Computed values

| crystal | symmetry | expt. | functional | volume [Å³/atom] |
|---|---|---|---|---|
| TaIr | P4/mmm, no. 123 | TaIr (Pmma): volume = 15.47 Å³/atom (diffraction) | r2SCAN+SOC | 16 |
| CsHgBrI2 | P21/m | - | DFT-PBEsol | 45 |
| Zn₃SSeTe | Imm2, no. 44 | - | Stillinger-Weber (force field) | 24 |
| Mg₂Rh₄AlSi | P4/mmm, no. 123 | - | DFT-r2SCAN | 13 |
| β-PbO2 | P42/mnm | volume = 13.88 Å³/atom (diffraction) | MACE-MPA-0 (machine-learned potential) | 15 |
| CaZn₂Sn₂ | Fmmm, no. 69 | - | DFT-r2SCAN | 23 |
| Sb₄SeTe₅ | Imm2, no. 44 | - | DFT-r2SCAN | 31 |
| Cd2SSe | Pmmn | - | DFT-r2SCAN | 22 |